DFT results

Q: What does hybrid DFT (HSE06) give for Sr2BiAlS5 in Pnma?
A: The calculated band gap is 3.24 eV.

Task: estimate the HSEsol result for Mg6Zn7InTe7Se7 in R3.
Answer: calculated band gap 1.25 eV

Q: What does hybrid DFT (HSE06) give for Zn2Be3Ge2Si3N10 in Pmc2_1?
A: The calculated band gap is 4.53 eV.

Q: What does r2SCANh give for Ruddlesden-Popper Sr2TiO4 in I4/mmm?
A: The calculated band gap is 3.30 eV.
Experimentally, it has a band gap of 3.25 eV (powder, photoelectrochemical photocurrent spectrum).

Q: What does hybrid DFT (HSE06) give for Zn7TlInGe7As16 in P1?
A: The calculated band gap is 0.63 eV.

Q: What does hybrid DFT (HSE06) give for K2Sc9Te10 in P-3m1?
A: The calculated band gap is 0.00 eV.

Task: estimate the DFT (r2SCAN) result for SrTi3O7 in Cmce.
Answer: calculated band gap 2.44 eV

Task: estimate the hybrid DFT (HSE06) result for CuVF6 in P-1.
Answer: calculated band gap 3.41 eV

Q: What does hybrid DFT (HSE06) give for Nb2Mo2O11 in P2_1/c?
A: The calculated band gap is 3.00 eV.

Task: estimate the DD-r2SCANH with spin-orbit coupling result for YBi2ScO8 in C2/c.
Answer: calculated band gap 2.92 eV

Task: estimate the DFT (r2SCAN) result for SmUN2 in R-3m (remark: 4f levels left out).
Answer: calculated band gap 0.00 eV

Task: estimate the GW (G0W0 from r2SCAN) result for MgGa2GeP4 in Pmn21 (start: r²SCAN).
Answer: calculated band gap 2.25 eV